formula, symmetry, case, experiment, method, remark, result
InTeS, Cmcm, at 3 GPa, -, GGA-PBEsol, "doubtful: the k-mesh, or the interpolation on it, may be too coarse", lattice parameter a 3.833 Å; lattice parameter b 13.38 Å; cell parameter along the c axis 5.646 Å; mean NN distance 2.651 Å; shortest Te–X distance (X in the first shell) 2.837 Å; longest center-to-vertex distance in the Te coordination polyhedron 2.947 Å
Sr₂AsI, R3̄m, uniaxial strain ∥ [11̄00]: +3%, -, HSE, -, lattice parameter a 4.716 Å; cell parameter along the c axis 23.39 Å; density ρ 4.245 g cm⁻³; mean NN distance 3.211 Å; shortest I–X distance (X in the first shell) 3.569 Å; longest center-to-vertex distance in the I coordination polyhedron 3.623 Å
TaSrP₂O₈, C2/m, "(001) biaxial strain, ε = +2%", -, GGA-PBEsol, -, lattice parameter a 8.406 Å; lattice parameter b 5.429 Å; cell parameter along the c axis 7.232 Å; density ρ 4.617 g cm⁻³; mean NN distance 1.661 Å; shortest P–X distance (X in the first shell) 1.507 Å
Ni₂RhSc, P4/mmm, -, -, r²SCAN, -, lattice parameter a 3.722 Å; cell parameter along the c axis 3.845 Å; density ρ 8.270 g cm⁻³; mean NN distance 2.632 Å; average nearest-neighbor distance around Sc (CN = 12) 2.661 Å
ordered Ga₀.₆Al₀.₄As, Imm2, -, -, r²SCAN, -, lattice parameter a 4.014 Å; lattice parameter b 20.05 Å; cell parameter along the c axis 5.668 Å; density ρ 4.643 g cm⁻³; mean NN distance 2.454 Å
W₂SO₅, P4mm, "(110) biaxial strain, ε = +1%", -, HSE, -, lattice parameter a 5.193 Å; density ρ 5.090 g cm⁻³; mean NN distance 1.865 Å; longest center-to-vertex distance in the W coordination polyhedron 2.102 Å; (110) out-of-plane strain 0.097 %
TiSi₂C₃, P3m1, under 5 GPa pressure, -, r²SCAN, -, lattice parameter a 3.121 Å; cell parameter along the c axis 7.808 Å; density ρ 3.530 g cm⁻³; mean NN distance 1.897 Å; shortest C–X distance (X in the first shell) 1.866 Å; longest center-to-vertex distance in the C coordination polyhedron 2.064 Å
chalcopyrite GaCuSe₂, -, under 0.5 GPa pressure, "GaCuSe2 (chalcopyrite, I-42d) at ambient pressure: a = 5.607, c = 11.054 Å, density = 5.57 g/cm³ (298 K)", r²SCAN, -, lattice parameter a 5.597 Å; cell parameter along the c axis 11.08 Å; density ρ 5.574 g cm⁻³; mean NN distance 2.409 Å; shortest Cu–X distance (X in the first shell) 2.403 Å; longest center-to-vertex distance in the Cu coordination polyhedron 2.403 Å
NaCuF6, R-3m, at 1.5 GPa, -, HSE, -, lattice parameter a 7.346 Å; cell parameter along the c axis 6.274 Å; density ρ 3.407 g cm⁻³; mean NN distance 1.844 Å; average distance from the Cu site to its 6 nearest neighbors 1.748 Å
Cd₂C, Fm3̄m, -, -, r²SCAN, -, lattice parameter a 5.827 Å; density ρ 7.950 g cm⁻³; mean NN distance 2.523 Å; average nearest-neighbor distance around Cd (CN = 4) 2.523 Å
Al₂GaAs₂Sb, I4̄m2, under 1.5 GPa pressure, -, r²SCAN, -, lattice parameter a 4.104 Å; cell parameter along the c axis 17.41 Å; density ρ 4.477 g cm⁻³; mean NN distance 2.490 Å; shortest As–X distance (X in the first shell) 2.465 Å; longest center-to-vertex distance in the As coordination polyhedron 2.472 Å
CoLuC, P4₂/mmc, -, -, r²SCAN, -, lattice parameter a 3.594 Å; cell parameter along the c axis 6.584 Å; density ρ 9.602 g cm⁻³; mean NN distance 2.010 Å; average nearest-neighbor distance around Lu (CN = 4) 2.437 Å
MoN₂, P6₃/mmc, under 10 GPa pressure, -, r²SCAN, -, lattice parameter a 2.882 Å; cell parameter along the c axis 7.688 Å; density ρ 7.446 g cm⁻³; mean NN distance 1.605 Å; shortest Mo–X distance (X in the first shell) 2.073 Å; longest center-to-vertex distance in the Mo coordination polyhedron 2.073 Å
Sn₂Au, C2/c, -, "Sn2Au (ε, orthorhombic, Pbca): density = 10.07 g/cm³", GGA-PBEsol, -, lattice parameter a 8.199 Å; lattice parameter b 7.882 Å; cell parameter along the c axis 5.314 Å; density ρ 10.36 g cm⁻³; mean NN distance 2.800 Å; conventional unit-cell parameter β 125.8 °
CuCsC₂, P4₂/mmc, -, a = 4.941 Å (X-ray powder diffraction), HSE, -, lattice parameter a 4.955 Å; cell parameter along the c axis 9.375 Å; density ρ 3.182 g cm⁻³; mean NN distance 1.951 Å
ordered TlCl₀.₄Br₀.₆, C2/m, -, -, r²SCAN, -, lattice parameter a 15.45 Å; lattice parameter b 4.662 Å; cell parameter along the c axis 11.35 Å; density ρ 6.213 g cm⁻³; mean NN distance 3.256 Å; conventional unit-cell parameter β 119.4 °